Measurements on unstrained CuCl (zincblende, F-43m) find a band gap of 3.4 eV. We ran PBE on β-CuCl (biaxial ε_∥ = -1%, (0001) plane) and found that its theoretical band gap is 0.6 eV. When Ti2AlCu (P4/mmm, tetragonal) is calculated with PBE, the theoretical band gap is 0.0 eV. When Zn2SnSe2Te (P3m1, trigonal) (at 1.5 GPa) is calculated with r2SCAN, the theoretical band gap is 0.5 eV. We ran PBE0 on LiAgSbNbO6 (R3, rhombohedral) and found that its theoretical band gap is 3.7 eV. When TiWO5 (I4mm) is calculated with PBE0, the theoretical band gap is 2.7 eV. When unstrained PtSn (B8_1, P63/mmc) is measured, the band gap is 0 eV (a metal, no gap). We ran PBEsol on niggliite (PtSn) (uniaxially strained by +1% along [1-100]) and found that its theoretical band gap is 0.0 eV. When Si (Fd-3m) is measured, the band gap is 1.17 eV (diamond). When c-Si is calculated with PBE0, the theoretical band gap is 2.0 eV. When VW2NbS8 (P3m1) (+2.25% biaxial strain in the (0001) plane) is calculated with vdW-DF2, the theoretical band gap is 0.0 eV. In the lab, unstrained WS2 (P63/mmc) shows a band gap of 1.35 eV (indirect). When WS2 (P63/mmc) (+1.5% uniaxial strain along [1-100]) is calculated with GW (G0W0@PBE), the theoretical band gap is 1.3 eV. As measured, unstrained YNbO4 (C2/c) has a band gap of 4.4 eV (transmittance). We ran HSE06@PBE on fergusonite YNbO4 (C2/c) (+0.75% uniaxial strain along [001]) and found that its theoretical band gap is 5.6 eV. When Cd2MgZnTe4 (C2) is calculated with HSE06@PBE, the theoretical band gap is 1.8 eV. In the lab, GaAl2N3 (alloy, P63mc) shows a band gap of 4.87 eV (film, optical transmittance and reflectance). When GaAl2N3 (P3m1, trigonal) (biaxial ε_∥ = +1.5%, (10-10) plane) is calculated with PBE+D3(BJ), the theoretical band gap is 2.7 eV. When Cd2Zn2S3Se (P3m1, trigonal) is calculated with HSE06@PBE, the theoretical band gap is 2.0 eV. We ran PBEsol+D3(BJ) on GeSi7C8 (R3m) (+1.6% biaxial strain in the (0001) plane) and found that its theoretical band gap is 1.4 eV. When Sc5AlN6 (C2/m, monoclinic) (biaxial ε_∥ = +2%, (001) plane) is calculated with PBE, the theoretical band gap is 0.1 eV. When Mn3O4 (Fd-3m) (at 8 GPa) is calculated with r²SCAN+rVV10, the theoretical band gap is 0.0 eV. Experiment gives unstrained ZnGeN2 (Pna21) a band gap of 3.2 eV. When ZnGeN2 (P3m1, trigonal) (in the ZnSiN2 lattice) is calculated with HSE06, the theoretical band gap is 0.7 eV. When TiSiO4 (P2, monoclinic) is calculated with PBE, the theoretical band gap is 3.6 eV. When AlCl3 (C2/m, monoclinic) (biaxial ε_∥ = -2.4%, (001) plane) is calculated with PBE+D3(BJ), the theoretical band gap is 5.1 eV. When SrAl2HfO6 (I-42m) is calculated with r²SCAN+rVV10, the theoretical band gap is 3.7 eV. When Mg4As2O9 (P-3) (at 2 GPa) is calculated with HSE03, the theoretical band gap is 2.8 eV. When Pt2NiSi6 (P-3m1, trigonal) is calculated with PBE, the theoretical band gap is 0.0 eV. We ran HSE06@PBE on Li2NbPO6 (R3, rhombohedral) and found that its theoretical band gap is 5.3 eV. We ran HSEsol on Cd4SeSTe2 (P2/m, monoclinic) and found that its theoretical band gap is 0.0 eV.